First-principles data

Calculations on Sn$_{2}$HgSeTe$_{2}$ (No. 164) ((0001)-plane biaxial strain: -0.5%) with GGA-PBE yield a unit cell dimension a of 4.398 Å, a lattice parameter c of 10.63 Å, a density ρ of 7.200 g cm⁻³, an average nearest-neighbor distance of 3.076 Å, a shortest center-to-vertex distance in the Hg coordination polyhedron of 3.113 Å and a maximum distance from Hg to its first-shell neighbors of 3.113 Å.
Calculations on ordered Hf$_{0.75}$Ti$_{0.25}$C (No. 123) with GGA-PBEsol yield a unit cell dimension a of 3.215 Å, a lattice parameter c of 9.060 Å, a density ρ of 11.20 g cm⁻³ and an average nearest-neighbor distance of 2.222 Å.
With GGA-PBEsol, we obtain for RhPd (No. 166) ((0001)-plane biaxial strain: +0.75%) a unit cell dimension a of 2.732 Å, a lattice parameter c of 26.34 Å, a density ρ of 12.25 g cm⁻³, an average nearest-neighbor distance of 2.668 Å, a shortest center-to-vertex distance in the Pd coordination polyhedron of 2.716 Å and a maximum distance from Pd to its first-shell neighbors of 2.760 Å.
With GGA-PBE, we obtain for Mo3Fe3B (Fd-3m) a unit cell dimension a of 11.12 Å.
Calculations on hexagonal ZnTe (No. 186) ((0001)-plane biaxial strain: +1.6%) with GGA-PBE yield a unit cell dimension a of 4.430 Å, a lattice parameter c of 7.118 Å, a density ρ of 5.298 g cm⁻³, an average nearest-neighbor distance of 2.685 Å, a shortest center-to-vertex distance in the Zn coordination polyhedron of 2.685 Å and a maximum distance from Zn to its first-shell neighbors of 2.703 Å. As measured, unstrained ZnTe (hexagonal high-temperature form, P63mc) has a = 4.31, c = 7.09 Å (high-temperature form, above 430 C). As measured, unstrained ZnTe (sphalerite type, F-43m) has a density of 5.641 g/cm³ (298 K, X-ray diffraction).
Calculations on Zr$_{2}$O$_{3}$S (No. 25) ((001)-plane biaxial strain: -1%) with GGA-PBE yield a unit cell dimension a of 3.917 Å, a b lattice parameter of 7.173 Å, a lattice parameter c of 7.191 Å, a density ρ of 4.315 g cm⁻³, an average nearest-neighbor distance of 2.095 Å and a shortest center-to-vertex distance in the S coordination polyhedron of 2.573 Å.
With GGA-PBEsol, we obtain for CaHf$_{2}$W$_{2}$S$_{6}$ (No. 123) (under 10 GPa) a unit cell dimension a of 4.696 Å, a lattice parameter c of 8.705 Å, a density ρ of 8.280 g cm⁻³, an average nearest-neighbor distance of 2.455 Å, a shortest center-to-vertex distance in the Ca coordination polyhedron of 3.054 Å and a maximum distance from Ca to its first-shell neighbors of 3.320 Å.
With DFT-LDA, we obtain for Mn$_{2}$Al$_{2}$PbSi (No. 99) (nonmagnetic calculation) a unit cell dimension a of 4.019 Å, a lattice parameter c of 5.734 Å, a density ρ of 7.155 g cm⁻³ and an average nearest-neighbor distance of 2.452 Å.
With PBE+D3(BJ), we obtain for montroydite (HgO) a unit cell dimension a of 6.715 Å, a b lattice parameter of 5.560 Å, a lattice parameter c of 3.606 Å, a density ρ of 10.69 g cm⁻³ and an average nearest-neighbor distance of 2.064 Å. As measured, it has a = 6.613, b = 5.521, c = 3.522 Å (diffraction, on the paper's own axes) and a density of 11.1 g/cm³ (montroydite).
With r²SCAN, we obtain for berthierite (FeSb$_{2}$S$_{4}$) (under 8 GPa) a unit cell dimension a of 10.78 Å, a b lattice parameter of 3.583 Å, a lattice parameter c of 13.04 Å, a density ρ of 5.641 g cm⁻³, an average nearest-neighbor distance of 2.324 Å and a shortest center-to-vertex distance in the Fe coordination polyhedron of 2.188 Å. Experiment gives FeSb2S4 (Pnma) a = 11.423, b = 3.765, c = 14.174 Å (diffraction, on the paper's own axes). Experiment gives FeSb2S4 (berthierite, Pnma) at ambient pressure a density of 4.6 g/cm³.
With GGA-PBEsol, we obtain for TaNbAsP (Imm2) (-1.5% biaxial strain in the (010) plane) a unit cell dimension a of 3.310 Å, a b lattice parameter of 3.438 Å, a lattice parameter c of 11.29 Å, a density ρ of 9.816 g cm⁻³, an average nearest-neighbor distance of 2.526 Å and a shortest center-to-vertex distance in the P coordination polyhedron of 2.492 Å.
Calculations on Zr4ZnGeC2 (P-6m2) with GGA-PBE yield a unit cell dimension a of 3.332 Å, a lattice parameter c of 14.10 Å, a density ρ of 6.458 g cm⁻³, an average nearest-neighbor distance of 2.468 Å, a shortest center-to-vertex distance in the C coordination polyhedron of 2.301 Å and a maximum distance from C to its first-shell neighbors of 2.309 Å.